Calculated properties

crystal & symmetry & method & volume [Å³/atom] & experiment \\
\hline
CuS$_4$Ta$_2$ & Pmn2$_1$ & optB86b-vdW & 18 & - \\
AgCuSnTe$_4$Zn & I$\bar{4}$ & r²SCAN & 30 & - \\
Na2ZnS2 & Ibam & r2SCAN+rVV10 & 20 & - \\
O$_{48}$RhSi$_{15}$Zn$_{16}$ & P1 & r²SCAN & 11 & - \\
BeCu$_4$Er & P$\bar{6}$m2 & r²SCAN & 14 & - \\
Cl$_3$HgTl & Pnma & HSE06+D3 & 28 & - \\
Ba$_7$O$_{88}$SrTa$_{32}$ & P312 & r²SCAN & 13 & - \\
As$_8$Ba$_8$F$_8$SrZn$_7$ & I$\bar{4}$m2 & r2SCANh & 22 & - \\
1T-HfTe2 & P-3m1 & r2SCAN+rVV10 & 31 & - \\
Ba$_{15}$F$_{24}$O$_4$Yb & Cm & PBE0 & 21 & - \\
O$_5$SbV & C2/c & r2SCANh & 14 & - \\
Ca$_4$F$_5$N & P2/m & r2SCAN+rVV10 & 14 & - \\
Ir$_4$Mn & I4/m & r²SCAN & 14 & - \\
Ni$_3$Rh$_3$Zr$_2$ & Pmmm & r²SCAN & 14 & - \\
Bi$_7$O$_{48}$Ru$_{16}$Sb & P$\bar{3}$1m & r²SCAN & 12 & - \\
N$_2$Zr$_3$ & R$\bar{3}$m & r²SCAN & 15 & - \\
Al$_2$Si$_4$W$_3$ & C2 & r²SCAN & 14 & - \\
antiperovskite InLa$_3$O & - & r²SCAN & 26 & - \\
Zn7In8Al8SnO32 & Fmm2 & r2SCANh & 12 & - \\
PtSr$_2$Zn & R3m & rev-vdW-DF2 & 32 & - \\
EuO & Fm-3m & r²SCAN & 16 & volume 17.01 Å³/atom (diffraction) \\
NPtScTi$_2$ & I4/mcm & r²SCAN & 14 & - \\
Al$_3$Cr$_4$Mg$_4$S$_{16}$Sb & P2/m & HSE06 & 19 & - \\
CoLi$_2$O$_4$Sn & P2/m & r2SCAN+U & 10 & - \\